Formula, Space group, Functional, Result, lab value
BN, P63mc, HSE06+D3, volume 5.7 Å³ per atom, BN (F-43m): volume = 5.91 Å³/atom (diffraction)
CrRhSn2, P-3m1, r2SCAN, magnetic moment 0.00 μB per atom, -